Calculated properties

Q: What does vdW-DF-cx give for spinel zinc thiochromite (remark: in its own antiferromagnetic order)?
A: The magnetic moment is 0.00 Bohr magnetons per atom.
Measurements on it find a saturation moment per atom of 0.8571 μB (single crystal, in a saturating field, 1.5 K, pulsed-field magnetisation).

Task: estimate the HSE06+D3 result for rutile ruthenium dioxide.
Answer: theoretical lowest direct bandgap 0.59 eV

Task: estimate the MS2 result for niobium pentafluoride [C2/m].
Answer: heat of formation -3.04 eV per atom
As measured, it has a formation enthalpy of -1810 kJ/mol, or -3.127 eV/atom (298 K).

Q: What does r2SCAN+D3 give for CsHoZnTe<sub>3</sub> [Cmcm]?
A: The unit-cell parameter a is 4.366 Å, the b lattice parameter is 16.806 Å and the lattice constant c is 11.576 Å.
As measured, it has a = 4.376, b = 16.721, c = 11.582 Å (153 K, diffraction, on the paper's own axes).

Q: What does LC-ωPBE give for monoclinic NiP2 [C2/c] (on the r2SCAN structure)?
A: The theoretical band-gap energy is 5.19 eV.
Measurements on it find a band gap of 0.5 eV (monoclinic, polycrystal, thermal gap extrapolated to 0 K, resistivity vs temperature).

Q: What does HSE give for wurtzite-stannite Li<sub>2</sub>CdGeS<sub>4</sub>?
A: The unit-cell parameter a is 7.779 Å, the b lattice parameter is 6.856 Å and the lattice constant c is 6.403 Å.
In the lab, it shows a = 7.737, b = 6.85, c = 6.369 Å (296 K, diffraction, on the paper's own axes).

Q: What does vdW-DF-cx give for sphene (calcium titanium silicate) [C2/c]?
A: The volume per atom is 11.5 Å³ per atom.
Experimentally, it has a volume of 11.43 Å³/atom (diffraction).

Q: What does GGA-PBE give for RhGa3 [P42/mnm]?
A: The volume per atom is 17.9 Å³ per atom.
Experiment gives RhGa3 (Cmc21) a volume of 15.56 Å³/atom (diffraction).

Q: What does RPBE give for lithium metagermanate [Cmc2<sub>1</sub>]?
A: The highest Γ phonon frequency (with NAC) is 835 cm^-1.

Task: estimate the GGA-PBE result for rock-salt europium selenide.
Answer: spin moment at the Eu site 6.79 μ_B
When it is measured, the ordered moment is 6.96 μB (NaCl type, for Eu, extrapolated to 0 K).

Q: What does vdW-DF3-opt2 give for cobalt carbonate [R-3c]?
A: The spin moment at the Co site is 2.45 μ_B.

Task: estimate the r²SCAN result for 3C-silicon carbide.
Answer: high-frequency dielectric constant 6.52
As measured, it has an electronic permittivity of 6.52 (3C, 300 K).